Calculated properties

- Y2ZnSi in C2/m, #12: r²SCAN+D3(BJ) volume 21.5 Å³/atom
- RhCo3Ni2 in P3m1, #156: SevenNet-l3i5 (machine-learned potential) volume 11.6 Å³/atom
- V2PdAg in C2/m: r²SCAN+rVV10 volume 14.3 Å³/atom
- PoBiBr in P3m1, #156: PET-MAD-S 1.6+D3(BJ) (machine-learned potential) volume 35.3 Å³/atom
- Sc3CuZn3Si2 in P-62m, #189: r²SCAN volume 16.2 Å³/atom
- NiAgCu3 in Cm: EAM (force field) volume 13.1 Å³/atom
- Cr3CN in Cmcm: BEEF-vdW volume 8.9 Å³/atom
- Ca2CdO3 in Immm, #71: GGA-PBEsol volume 13.3 Å³/atom
- SrMgZn2Si2 in C2/m: PET-OMat-S (machine-learned potential) volume 20.4 Å³/atom
- ordered In0.8Ga0.2As in I4/m, #87: r²SCAN volume 22.2 Å³/atom
- ordered Sn0.5Ge0.5S0.5Se1.5 in P2_1/m, #11: rVV10 (remark: doubtful: it relaxed to a cell whose proportions differ from the given one's by over 8%) volume 24.6 Å³/atom
- Ti5Ta in P2/m: GGA-PBEsol (remark: doubtful: it relaxed to a cell whose proportions differ from the given one's by over 8%) volume 16.8 Å³/atom
- TaPtSi in F-43m, #216: r²SCAN volume 17.8 Å³/atom
- ScBN2 in C2/m, #12: GGA-PBEsol volume 9.0 Å³/atom
- GdAlH6 in R-3m, #166: CHGNet 0.3.0 (machine-learned potential) volume 8.8 Å³/atom
- ordered Zr0.25Ti1.75O in P3m1, #156: SevenNet-l3i5 (machine-learned potential) volume 12.7 Å³/atom
- ordered LaRuSn0.5Si0.5 in P4mm, #99: GGA-PBEsol volume 22.5 Å³/atom
- Sc4TaN5 in Immm: MACE-MPA-0 (machine-learned potential) volume 11.1 Å³/atom
- InAlTe3 in Cmc2_1, #36: PBEsol+D3(BJ) volume 30.4 Å³/atom
- Pt2CuGa in P4/mmm, #123: GGA-PBEsol volume 13.8 Å³/atom
- LaAlSiO5 in C2/c, #15: PBEsol+D3 volume 11.3 Å³/atom
- MgLa2HfO6 in R-3, #148: SevenNet-l3i5 (machine-learned potential) volume 13.3 Å³/atom
- Ca2SnSb2 in C2/m, #12: PET-MAD-S 1.6 (machine-learned potential) volume 29.5 Å³/atom
- ordered W0.2Mo0.8S2 in Cm, #8: rVV10 volume 18.5 Å³/atom
- BaIr2Sn2 in P4/nmm: r²SCAN+D3(BJ)-ATM volume 23.0 Å³/atom
- In2Ga2N3As in Cm: GGA-PBEsol volume 15.9 Å³/atom
- Mg2La2BiSbO in Cmcm, #63: r²SCAN volume 24.0 Å³/atom
- MgPtIn in F-43m, #216: HISS volume 21.1 Å³/atom
- Ga4Al2AsSb5 in C2, #5: HSE volume 27.9 Å³/atom
- TiNb5Mo6 in Immm: PET-MAD-S 1.6 (machine-learned potential) volume 16.8 Å³/atom
- niobium gallium carbide in R-3m, #166: PET-OMat-S (machine-learned potential) volume 14.8 Å³/atom
- zinc-blende CdTe in F-43m: SevenNet-0 (machine-learned potential) volume 36.4 Å³/atom [lab value: volume 34.01 Å³/atom (diffraction)]